Calculated properties

Rb$_2$PdH$_6$ in Fm$\bar{3}$m (-1% (001) biaxial strain) was studied in PBEsol0, where its theoretical direct band gap equals 5.152 eV, its E(ε) − E(0) equals 0.285 meV atom⁻¹ and its mean biaxial stress (tension positive) equals -0.271 GPa.
Within mBEEF, AlSH in P1 (remark: doubtful: it includes the strain energy of another functional's geometry) is found to have an enthalpy of formation of -0.7 eV per atom.
C$_{18}$H$_{10}$Cl$_2$As$_2$O$_4$ in P2$_1$/c was studied in HSE06+D3(BJ), where its electronic density of states near the Fermi level (within about 0.4 eV) equals 0.060 states/eV per atom.
La2PtAs2 in P63/mmc was studied in PET-OMAD-S (machine-learned potential) (remark: without LO-TO splitting), where its top zone-centre optical mode equals 206 1/cm.
Within rev-vdW-DF2, PbHgSe$_2$ in Amm2 is found to have an atomic volume of 26 Å3/atom.
Mg4Pd6SnPb in C2/m was studied in HSE, where its electronic density of states near the Fermi level (within about 0.4 eV) equals 0.294 states/eV per atom.
Within RS-DDH, NiO in R$\bar{3}$m (uniaxial [1$\bar{1}$00] strain of +0.75%) (remark: doubtful: the step to a band edge, which was taken from another method's bands, may not hold here) is found to have a theoretical E$_{gap}$ of 2.8 eV. Experimentally, unstrained NiO (R-3m) has a band gap of 3.5 eV (4 K, optical reflectivity).
TiWCSi in R3m was studied in LAK, where its electronic density of states near the Fermi level (within about 0.2 eV) equals 0.695 states/eV per atom and its average band velocity magnitude at E$_F$ equals 3.927 10⁵ m/s.
Within r²SCAN, Mg$_2$GdCu in I4/mmm (with the lattice vectors of Mg$_2$GdAg) is found to have an aggregate shear-wave velocity V$_S$ of 1.444 km s⁻¹ and a θ$_D$ from the mean sound velocity of 172.9 K.
Sr$_2$PtPd$_3$Ga$_4$ in P$\bar{4}$m2 was studied in SCAN (remark: doubtful: it includes the strain energy of another functional's geometry), where its enthalpy of formation equals -0.8 eV per atom.
Within DFT-LDA, BaSrZn$_2$Cl$_8$ in I$\bar{4}$ is found to have a harmonic average of the effective mass of holes over crystal directions of 1.557 m_e.
InSe in C2/m (-1.5% (100) biaxial strain) was studied in HSE06+D3, where its atomic volume equals 27 Å3/atom.
Within HSE, CdZnSSe in P6$_3$mc (-1% (10$\bar{1}$0) biaxial strain) is found to have a theoretical E$_{gap}$ of 2.3 eV. Experimentally, Cd0.5Zn0.5S0.5Se0.5 (wurtzite, P63mc) has a band gap of 2.43 eV (film, 300 K, optical transmission).
Within OFR2, TaIrNi$_2$ in P4/mmm (with the lattice vectors of TaCoNi$_2$) is found to have an electronic density of states near the Fermi level (within about 0.2 eV) of 0.250 states/eV per atom, an average band velocity magnitude at E$_F$ of 3.236 10⁵ m/s and a highest spin moment of any atom of 0.000 Bohr magnetons.
Ga$_5$Al$_3$TeSe$_7$ in P3m1 was studied in r2SCAN+D3(BJ), where its harmonic average of the effective mass of holes over crystal directions equals 0.279 m_e.
Within r²SCAN, Sc3In3WO12 in R3 is found to have a theoretical E$_{gap}$ of 3.3 eV.
Within OFR2, Ga$_6$N$_2$P$_3$Sb in Pm is found to have a R at 589 nm of 31.88 %, a refractive index at a wavelength of 589 nm of 3.434, an extinction coefficient at 589 nm of 0.709, a refractive index at a wavelength of 193 nm of 1.677 and an extinction coefficient at 193 nm of 2.625.
Within r²SCAN, Mg2Sc2Ti in I4/mmm (+2.25% shear strain between [001] and [110]) is found to have an electronic density of states near the Fermi level (within about 0.2 eV) of 0.713 states/eV per atom, an E(ε) − E(0) of 2.306 meV atom⁻¹ and a shear stress τ of 1.477 GPa.
V$_3$Mn$_4$Ga in R$\bar{3}$m was studied in r²SCAN (remark: doubtful), where its electronic density of states near the Fermi level (within about 0.2 eV) equals 0.478 states/eV per atom, its DOS spin polarization near E$_F$ equals 17.70 % and its highest spin moment of any atom equals 3.144 Bohr magnetons.
Within r²SCAN, Pd$_3$Te$_8$ in R$\bar{3}$ (external pressure of 2 GPa) is found to have an atomic volume of 25 Å3/atom.
Within HSE, SnGeSeTe in Pmmm (remark: doubtful: it includes the strain energy of another functional's geometry) is found to have an enthalpy of formation of -0.1 eV per atom.
AgNa2Cl3 in P-3m1 was studied in PET-OMAD-S (machine-learned potential), where its stiffness matrix element C44 equals 15.19 GPa, its Poisson's ratio (Voigt–Reuss–Hill average) equals 0.314, its aggregate compressional wave velocity V$_P$ equals 3.737 km s⁻¹, its aggregate shear-wave velocity V$_S$ equals 1.946 km s⁻¹ and its θ$_D$ from the mean sound velocity equals 233.5 K.
Within r²SCAN, HfNiSiAs in P4/nmm is found to have an enthalpy of formation of -0.7 eV per atom.
face-centered cubic Ar was studied in sX-LDA, where its effective mass of electrons equals 0.56 m_e. Experimentally, it has an electron mass of 0.45 m_e (solid, from Wannier series of methyl iodide impurity, impurity absorption spectra).